First-principles data

Within an optimally tuned hybrid with spin-orbit coupling, rhombohedral Li6YScO6 (R3, no. 146) is found to have a calculated band gap of 7.84 eV. La3Au4Ge4 (Immm) was studied in r²SCAN, where its calculated band gap equals 0.00 eV. Within r2SCAN+rVV10, orthorhombic Be(NH2)Br (P2221, no. 17) is found to have a calculated band gap of 5.38 eV. Within HSE, monoclinic LaTaO4 (C2/c, no. 15) is found to have a calculated band gap of 5.70 eV. Within HSE, orthorhombic Li5MnN4 (Pmmn, no. 59) is found to have a calculated band gap of 1.97 eV. Within DD-RSH-CAM with spin-orbit coupling, CsZnAuS2 (Cmme) is found to have a calculated band gap of 3.30 eV. orthorhombic PbO (Ibam, no. 72) was studied in HSE, where its calculated band gap equals 2.85 eV. In experiments on PbO (litharge (α, tetragonal), P4/nmm), the band gap is 1.9 eV. Within r2SCAN+rVV10, orthorhombic CaTiN2 (Pmmn, no. 59) is found to have a calculated band gap of 1.05 eV. Within r²SCAN, GdAgAu (Imm2) is found to have a calculated band gap of 0.00 eV. Within an optimally tuned hybrid, monoclinic KB5O7(OH)2·H2O (P21/c, no. 14) is found to have a calculated band gap of 10.59 eV. Within HSE, orthorhombic CaSiN2 (Pna21, no. 33) is found to have a calculated band gap of 4.77 eV. When CaSiN2 (orthorhombic, Pbca) is measured, the optical gap is 4.16 eV (powder, diffuse reflection spectrum). Within HSE, rhombohedral Al3AsO6 (R-3, no. 148) is found to have a calculated band gap of 5.50 eV. Within r²SCAN, trigonal K4SmZn3 (P-3m1, no. 164) (remark: 4f levels left out) is found to have a calculated band gap of 0.00 eV. Within HSE, tetragonal Cs5AuBi2 (I4/mcm, no. 140) is found to have a calculated band gap of 0.94 eV. monoclinic Zr2TiI6 (P21/m, no. 11) was studied in HSE, where its calculated band gap equals 0.75 eV. trigonal GaSi4P (P3m1, no. 156) was studied in HSE, where its calculated band gap equals 1.33 eV. Within HSE, monoclinic KTaB2O6 (Cm, no. 8) is found to have a calculated band gap of 5.32 eV. Within DD-RSH-CAM with spin-orbit coupling, orthorhombic Cs2Ga2GeAs4 (Ibam, no. 72) is found to have a calculated band gap of 1.63 eV. Within r²SCAN, monoclinic CuMoS2 (Pc, no. 7) is found to have a calculated band gap of 0.44 eV. Within HSE, hexagonal KSnBi (P63mc, no. 186) is found to have a calculated band gap of 0.10 eV. tetragonal Cs2CdPdCl6 (I4/mmm, no. 139) was studied in HSE, where its calculated band gap equals 1.83 eV. rhombohedral Ni3TeO6 (R-3, no. 148) was studied in r2SCANh, where its calculated band gap equals 3.26 eV. Experiment gives Ni3TeO6 (R3) an optical gap of 2.6 eV (roughly, the onset of strong interband transitions, at 4.2 and 300 K, from optical transmittance, on a single crystal). Within HSE, rhombohedral TlBiTe2 (R-3m, no. 166) is found to have a calculated band gap of 0.68 eV. HgBrCl (Cmc21) was studied in HSE, where its calculated band gap equals 3.54 eV. rhombohedral RbZnP3O9 (R3, no. 146) was studied in DD-r2SCANH with spin-orbit coupling, where its calculated band gap equals 9.94 eV. orthorhombic CdTiO3 (Pmc21, no. 26) was studied in HSE, where its calculated band gap equals 3.97 eV. As measured, CdTiO3 (Pnma) has a band gap of 2.8 eV (powder, diffuse reflectance). AgRhP2Se6 (P-31c) was studied in an optimally tuned hybrid with spin-orbit coupling, where its calculated band gap equals 1.56 eV. Within HSE, orthorhombic Cs2NiSb2 (Immm, no. 71) is found to have a calculated band gap of 0.00 eV. tetragonal Si3O4F4 (I4/mcm, no. 140) was studied in DD-r2SCANH, where its calculated band gap equals 12.08 eV. Within HSE, monoclinic Sr3Lu8ZnO16 (Pm, no. 6) is found to have a calculated band gap of 5.05 eV. Within HSE, trigonal AlSiCN (P3m1, no. 156) is found to have a calculated band gap of 1.93 eV. orthorhombic Ba7O2(O2)5 (Cmcm, no. 63) was studied in HSE, where its calculated band gap equals 3.17 eV.